Calculated properties

DFT (PBEsol) run on antifluorite Be2C, ε_biax = +3% in the (001) plane finished: volume per atom = 7.1 A^3/atom; vs measured: unstrained Be2C (Fm-3m): volume = 6.77 Å³/atom (diffraction)
DFT (PBEsol) run on cubic ordered CuI0.25Cl0.75 (P-43m, no. 215) finished: volume per atom = 20.4 A^3/atom
DFT (PBE) run on cubic YP (Fm-3m, no. 225) (remark: without LO-TO splitting) finished: ω_max(Γ) = 241 1/cm
DFT (PBEsol) run on cubic CsAu (Pm-3m, no. 221), under uniaxial strain of -2.4% in the [001] direction (remark: doubtful) finished: electron effective mass = 0.22 m₀
DFT (PBEsol) run on GaAs, under 3 GPa finished: a = 5.589 Å, volumetric mass density = 5.504 g/cm^3, mean nearest-neighbour (NN) spacing = 2.420 Å, minimum first-shell distance around Ga = 2.420 Å, maximum first-shell bond length around gallium = 2.420 Å, dilatation ΔV/V = -3.795 %; vs measured: GaAs (F-43m) at ambient pressure: density = 5.32 g/cm³ (semi-insulating); GaAs (zinc blende, F-43m) at ambient pressure: a = 5.654 Å (300 K)
DFT (r2SCAN) run on SrSn2Si2 (P-3m1) finished: bulk modulus K = 44 GPa
DFT (PBEsol) run on B2 RuGa, under 1.5 GPa finished: a = 2.983 Å, volumetric mass density = 10.69 g/cm^3, mean nearest-neighbour (NN) spacing = 2.583 Å, minimum first-shell distance around Ru = 2.583 Å, maximum first-shell bond length around ruthenium = 2.583 Å, dilatation ΔV/V = -0.654 %; vs measured: RuGa (CsCl type, Pm-3m) at ambient pressure: a = 3.01 Å
PET-OMat-S (machine-learned potential) run on B1 PbTe, ε_biax = +1% in the (001) plane finished: volume per atom = 36.1 A^3/atom; vs measured: unstrained PbTe (Fm-3m): volume = 33.90 Å³/atom (diffraction)
PBEsol+SOC run on tetragonal AlBAs2 (P-4m2, no. 115), ε_biax = +2% in the (001) plane, all other strains zero (remark: doubtful) finished: electron effective mass = 0.21 m₀
DFT (r2SCAN) run on α-Zr, under uniaxial strain of +1.2% in the [11-20] direction finished: theoretical band gap E_g = 0.00 eV; vs measured: unstrained Zr (hexagonal, P63/mmc): band gap = 0 eV (a metal, no gap)
DFT (PBEsol) run on rock-salt RbI finished: a = 7.292 Å, volumetric mass density = 3.638 g/cm^3, mean nearest-neighbour (NN) spacing = 3.646 Å, average distance between I and its 6 nearest neighbours = 3.646 Å; vs measured: a = 7.347 Å (NaCl type, powder, 300 K, X-ray diffraction), density = 3.551 g/cm³ (cubic, single crystal, 300 K)
DFT (PBE) run on shandite-type Ni3Sn2S2 (R-3m), at 2.5 GPa finished: theoretical band gap E_g = 0.00 eV; vs measured: Ni3Sn2S2 (R-3m) at ambient pressure: band gap = 0 eV (metallic, no gap)